Calculated properties

HSE predicts that AlZn3 intermetallic (R-3m) ((0001) plane strained biaxially by +1.5%) (remark: doubtful: differences from other cells or methods may come from unequal k-meshes, smearings or other settings) has a lowest optical phonon at the zone centre (negative if imaginary) of 69.32 cm⁻¹.
GGA-PBEsol gives Cu2ZnSiS4 (Pmn21) (+0.75% biaxial strain in the (001) plane) a lowest optical phonon at the zone centre (negative if imaginary) of 63.40 cm⁻¹, a mean electronic relative permittivity of 7.684 and a long-wavelength refractive index (mean over directions) of 2.772.
rVV10 predicts that SiP (R-3m) has a calculated band gap of 0.51 eV. When SiP (Cmc21) is measured, the band gap is 1.71 eV.
GGA-PBEsol predicts that NbZrCN (R3m) has a volume of 11.5 Å³/atom.
PET-OMat-S (machine-learned potential) predicts that the vanadium molybdenum nitride V3Mo3N4 (P4mm) has an elastic constant C44 of 79.15 GPa, a Poisson's ratio (Hill average) of 0.313, a longitudinal speed of sound in a polycrystal of 7.456 km/s, a transverse speed of sound in a polycrystal of 3.888 km/s and an elastic Debye temperature of 591.3 K.
DD-r2SCANH predicts that the silver hafnium iodide Ag2HfI6 (R-3) has a calculated band gap of 2.86 eV.
r2SCAN+D4 gives tetragonal BaO2 (I4/mmm) (+1.5% uniaxial strain along [110]) an energy relative to the unstrained cell of 1.284 meV/atom and a uniaxial stress, positive in tension of 1.920 GPa.
GGA-PBEsol predicts that Pd4Ag intermetallic (R-3m) (remark: without LO-TO splitting) has a highest zone-center phonon frequency of 219 cm-1.
r2SCAN+rVV10 gives Hf2IrCu intermetallic (Fm-3m) a density of states within about 0.2 eV of the Fermi level of 0.604 states/eV per atom and a mean Fermi velocity of 4.223 10⁵ m/s.
PBEsol+DMFT gives Ni2In3 intermetallic (P-3m1) a largest lasting moment of a d shell in the paramagnet of 0.037 μB, a largest instantaneous moment of a d shell of 0.952 μB and a mass enhancement of the quasiparticles of 1.216.
r²SCAN gives Cd2Hg4STe5 (P3m1) (uniaxial strain ε = +1.5% along [1-100]) a lowest optical phonon at the zone centre (negative if imaginary) of 12.73 cm⁻¹.
GGA-PBEsol gives the zinc mercury selenide ZnHg3Se4 (Cm) a transverse speed of sound in a polycrystal of 1.461 km/s and an elastic Debye temperature of 163.0 K.
GGA-PBEsol predicts that LaZrNi2 (Amm2) has a volume of 18.7 Å³/atom.
GGA-PBEsol gives the molybdenum vanadium boride MoVB4 (Immm) a volume of 8.2 Å³/atom.
GGA-PBEsol gives IrPt2Ni intermetallic (Pmmm) a Poisson's ratio (Hill average) of 0.339, a longitudinal speed of sound in a polycrystal of 4.738 km/s, a transverse speed of sound in a polycrystal of 2.339 km/s and an elastic Debye temperature of 326.5 K.
GGA-PBEsol gives MnFeInGa intermetallic (Pmmm) a net magnetic moment of 1.15 μB/atom.
LC-ωPBE predicts that Sr2CoZnO2Se2 (P3m1) (uniaxial strain ε = -0.5% along [11-20]) (remark: not the ground state) has a net magnetic moment of 0.38 μB/atom.
GGA-PBEsol predicts that LiMg (P-6m2) has a resistivity times mean free path, ρλ (along c) of 12.40 10⁻¹⁶ Ω m².
r²SCAN predicts that B3Al2As4Sb (R3m) has a calculated smallest direct gap of 0.480 eV.
BLYP gives AgIn2Ga3S4Se4 (P2) a volume of 28.1 Å³/atom.
r²SCAN gives Ba2Au2Sn (C2/m) a density of states within about 0.4 eV of the Fermi level of 0.361 states/eV per atom.
HLE16 predicts that the strontium phosphide SrP4 (P2_1/c) has a hole mass (harmonic mean over directions) of 0.582 m_e.
optB88-vdW predicts that Cu2ZnSnS2Se2 (C2) has a formation energy of -0.48 eV/atom.
GGA-PBEsol gives Mg3HgIr2Cu6 (R3m) a density of states within about 0.4 eV of the Fermi level of 0.433 states/eV per atom, a shear modulus (Hill average) of 51.93 GPa, a Young's modulus (Hill average) of 138.4 GPa, a highest zone-centre vibration of the computed cell of 323.6 cm⁻¹, an energy of mixing from Mg2IrCu3 and Hg2IrCu3 in the R-3m structure of -22.71 meV/atom and a Poisson's ratio (Hill average) of 0.333.